Simulation summary

[DFT (r2SCAN)] SnHgSe₂ in R3̄m: cell volume per atom = 25 Å3/atom
[DFT-PBEsol] TaFe₃ in Fm3̄m: cell volume per atom = 12 Å3/atom
[DFT-PBE] AgSn in P3m1 (remark: doubtful: it relaxed to a cell whose proportions differ from the given one's by over 8%): cell volume per atom = 23 Å3/atom
[PBE+D3(BJ)] PbFCl-type CaHBr, (001)-plane biaxial strain: -1%: cell volume per atom = 19 Å3/atom; vs observed: unstrained CaHBr (P4/nmm): volume 19.62 Å³/atom (diffraction)
[DFT (r2SCAN)] K2PdCl4 in P4/mmm: cell volume per atom = 29 Å3/atom; vs observed: volume 28.77 Å³/atom (diffraction)
[PET-OMat-S (machine-learned potential)] ZrSi₂GeO₈ in P1̄, at 12 gigapascals: cell volume per atom = 9 Å3/atom
[DFT-PBE] PbAs₂O₆ in P3̄1m, at 10 gigapascals: cell volume per atom = 12 Å3/atom
[rigid-ion Morse (force field)] SnSi₃O₈ in Pmm2: cell volume per atom = 9 Å3/atom
[PET-OMat-S (machine-learned potential)] Ag₅Pb₂O₆ in P3̄1m, uniaxial strain ∥ [0001]: -1.2%: cell volume per atom = 16 Å3/atom; vs observed: unstrained Ag5Pb2O6 (P-31m): volume 15.03 Å³/atom (diffraction)
[PBE+U] Sr3Mg2Gd2Sb6 in Pbam: cell volume per atom = 32 Å3/atom
[DFT-PBE] Mo₆NiRh in Pm3̄: cell volume per atom = 15 Å3/atom
[RPBE] NiCuSn₂ in Pnnm: cell volume per atom = 19 Å3/atom